| crystal | space group | functional | remark | result | measured |
|---|---|---|---|---|---|
| ordered Al0.5Ga0.5P | R3m, #160 | PET-OMat-S (machine-learned potential) | - | C44 43.38 GPa | - |
| AuAg2CuIn | R3m, #160 | PET-MAD-S 1.6 (machine-learned potential) | - | C44 30.79 GPa; Hill-averaged Poisson ratio 0.413; speed of sound (longitudinal, polycrystalline) 3.152 km/s; polycrystalline transverse sound velocity 1.212 km/s; elastic Debye temperature θ_D 157.5 K | - |
| AuInSe2 | P3m1, #156 | PET-MAD-S 1.6 (machine-learned potential) | - | C44 4.67 GPa | - |
| low cristobalite (SiO2) | - | DFT-LDA | - | C44 70.00 GPa | C44 67.2 GPa (single crystal, Brillouin scattering) |
| CaMg2As2 | P-3m1 | PET-OMat-S (machine-learned potential) | - | C44 37.84 GPa; Hill-averaged Poisson ratio 0.210; speed of sound (longitudinal, polycrystalline) 5.371 km/s; polycrystalline transverse sound velocity 3.252 km/s; elastic Debye temperature θ_D 372.2 K | - |
| fcc Ir | Fm-3m | GGA-PBE | - | C44 259.1 GPa | C44 256 GPa (single crystal, 300 K) |
| ordered BeTe0.5S0.5 | P-4m2, #115 | PET-OMAD-S+D3(BJ) (machine-learned potential) | - | C44 62.01 GPa | - |
| Nb2CGe | R-3m, #166 | SevenNet-0 (machine-learned potential) | - | C44 62.69 GPa; Hill-averaged Poisson ratio 0.368; speed of sound (longitudinal, polycrystalline) 5.800 km/s; polycrystalline transverse sound velocity 2.648 km/s; elastic Debye temperature θ_D 362.9 K | - |
| CoCdZn4O6 | R3 | CHGNet 0.3.0 (machine-learned potential) | - | C44 24.85 GPa; Hill-averaged Poisson ratio 0.387; speed of sound (longitudinal, polycrystalline) 5.018 km/s; polycrystalline transverse sound velocity 2.153 km/s; elastic Debye temperature θ_D 307.5 K | - |
| Zn3SeTe2 | I-4m2, #119 | Stillinger-Weber (force field) | - | C44 31.37 GPa; Hill-averaged Poisson ratio 0.320; speed of sound (longitudinal, polycrystalline) 4.311 km/s; polycrystalline transverse sound velocity 2.217 km/s; elastic Debye temperature θ_D 247.9 K | - |
| PdNiAl4 | P4/mmm | PET-OMat-S (machine-learned potential) | - | C44 49.42 GPa | - |
| BAlAsBi | P3m1, #156 | GGA-PBE | doubtful | C44 33.08 GPa; Hill-averaged Poisson ratio 0.229; speed of sound (longitudinal, polycrystalline) 4.575 km/s; polycrystalline transverse sound velocity 2.713 km/s; elastic Debye temperature θ_D 317.1 K | - |
| ordered Cd0.2Mg0.8S0.6Se0.4 | R3m, #160 | PET-MAD-S 1.6 (machine-learned potential) | - | C44 15.75 GPa; Hill-averaged Poisson ratio 0.346; speed of sound (longitudinal, polycrystalline) 5.009 km/s; polycrystalline transverse sound velocity 2.431 km/s; elastic Debye temperature θ_D 279.4 K | - |
| YScGaN3 | P3m1, #156 | PET-OMat-S (machine-learned potential) | - | C44 60.77 GPa; Hill-averaged Poisson ratio 0.360; speed of sound (longitudinal, polycrystalline) 6.585 km/s; polycrystalline transverse sound velocity 3.078 km/s; elastic Debye temperature θ_D 450.8 K | - |
| RuCoNiSi6 | I4mm, #107 | SevenNet-0 (machine-learned potential) | - | C44 22.50 GPa | - |
| Ni3Cu4 | I4/mmm, #139 | EAM (force field) | - | C44 94.66 GPa; Hill-averaged Poisson ratio 0.325; speed of sound (longitudinal, polycrystalline) 5.182 km/s; polycrystalline transverse sound velocity 2.638 km/s; elastic Debye temperature θ_D 389.4 K | - |